alpha-PbO2-type GeO2 (Pbcn) by HSE06 hybrid DFT => calculated band gap 4.0 eV [measured: GeO2 (rutile, P42/mnm): band gap 4.68 eV (10 K, optical absorption)]
BaSbSe2F (P-1) by HSE06 hybrid DFT => calculated least direct gap 2.11 eV, calculated band gap with spin-orbit coupling 1.79 eV
GaAl3Sb4 (P-43m), Cd on Al's site by r2SCAN+rVV10, against HSE06's band edges => defect's acceptor level, above the valence-band top 0.10 eV, defect's deepest level, from the nearer band edge 0.10 eV
Sc2OsZn (Fm-3m) by r2SCAN+rVV10 => shear modulus 53 GPa, Young's modulus 140 GPa
PtAg40Au15 (P1) by r2SCAN meta-GGA => volume 17 Å³/atom
CsP5 (Pmc21) by r2SCAN+rVV10 => formation energy -0.3 eV/atom
Cs3Ag3Bi2(0001) (R-3m) by r2SCAN meta-GGA => ionization potential 2.6 eV
Fe4Ti2O9 (P1), element: O, face: (1 -1 0) by r2SCAN+U => energy of a vacancy of O in a face 2.79 eV
In17NbSe27 (P1) by r2SCAN+rVV10 => largest atomic moment 0.45 μB, magnetisation 0.00 T, size of the spin polarisation at Fermi level 0.00 %, lead of parallel spins over the best other order -12 meV per magnetic atom
V5Se8 (C2/m) by r2SCAN meta-GGA => formation energy -1.0 eV/atom
CaGeN2 (Pbca) by HSE06 hybrid DFT => volume 13 Å³/atom
Lu7Y8ScO16(O2)8 (Cm) by r2SCAN meta-GGA => bulk modulus 166 GPa
Pd3Se (Cmcm) by r2SCAN meta-GGA => volume 17 Å³/atom
Pd8SiSe15O40 (P1) by HSE06+D3 => density 4.91 g/cm³
KTlO(100) (C2/m) by HSE06, as a correction to r2SCAN+rVV10 => ionisation energy by HSE06 at the most stable face 3.94 eV, electron affinity by HSE06 2.06 eV
Cs2SrI4 (I4/mmm) by HSE06 hybrid DFT => calculated band gap 4.7 eV